Computed values

According to HSE, LaV2Al20 (space group Fd-3m) has a net magnetic moment of 0.00 μB/atom.
At the r²SCAN+rVV10 level, CuFeSe2 (space group P-42m) (remark: in its own antiferromagnetic order) shows a net magnetic moment of 0.00 μB/atom.
At the r²SCAN+rVV10 level, K2FeGe3Se8 (space group P21) (remark: in its own antiferromagnetic order) shows a net magnetic moment of 0.00 μB/atom.
At the rev-vdW-DF2 level, Ti5Ge3 (space group P63/mcm) shows a net magnetic moment of 0.00 μB/atom.
At the r²SCAN0 level, hcp Ho (space group P63/mmc) (remark: 4f moments left out) shows a net magnetic moment of 0.74 μB/atom. Experiment gives it a saturation moment per atom of 10.34 μB (magnetization).
According to revPBE, alpha-MnS (space group Fm-3m) (remark: in its own antiferromagnetic order) has a net magnetic moment of 0.00 μB/atom.
At the SCAN level, V5Ge3 (space group I4/mcm) (remark: in its own antiferromagnetic order) shows a net magnetic moment of 0.00 μB/atom.
According to GGA-PBEsol, hexagonal Laves phase NbFe2 has a net magnetic moment of 0.14 μB/atom.
According to r²SCAN+rVV10, orthorhombic CoP has a net magnetic moment of 0.14 μB/atom.
At the RPBE level, corundum-type Co4Nb2O9 (remark: in its own antiferromagnetic order) shows a net magnetic moment of 0.00 μB/atom.
At the B3LYP level, Cs-I shows a net magnetic moment of 0.00 μB/atom.
At the HSE06+D3 level, δ-TiN shows a net magnetic moment of 0.00 μB/atom.
According to LDA, WAl4 (space group Cm) has a net magnetic moment of 0.00 μB/atom.
According to rev-vdW-DF2, Heusler Pd2TiSn (space group Fm-3m) has a net magnetic moment of 0.00 μB/atom.
At the optB86b-vdW level, K2EuSiSe5 (space group P21/c) (remark: in its own antiferromagnetic order) shows a net magnetic moment of 0.00 μB/atom.
At the HSE06+D3 level, GdRh2Si2 (space group I4/mmm) (remark: in its own antiferromagnetic order) shows a net magnetic moment of 0.00 μB/atom.
At the HSE level, B1 GdAs (remark: in its own antiferromagnetic order) shows a net magnetic moment of 0.00 μB/atom.
According to optB86b-vdW, L21 Ni2HfAl has a net magnetic moment of 0.00 μB/atom.
At the RPBE level, Ce6Si4S17 (space group P-1) shows a net magnetic moment of 0.15 μB/atom.
According to r²SCAN, EuB6 (space group Pm-3m) has a net magnetic moment of 0.98 μB/atom. When it is measured, the net moment is 1 μB/atom.
At the BEEF-vdW level, D022 VPt3 (space group I4/mmm) (remark: in its own antiferromagnetic order) shows a net magnetic moment of 0.00 μB/atom. In experiments on VPt3 (I4/mmm), the saturation moment per atom is 0.025 μB (4.2 K, high-field magnetization to 150 kOe).
According to HSE06+D3, MnP-type IrSi (space group Pnma) has a net magnetic moment of 0.07 μB/atom.
At the r²SCAN+D3 level, BaFe2Se3 (space group Pnma) (remark: in its own antiferromagnetic order) shows a net magnetic moment of 0.00 μB/atom.
According to vdW-DF2, tetragonal KO2 has a net magnetic moment of 0.33 μB/atom.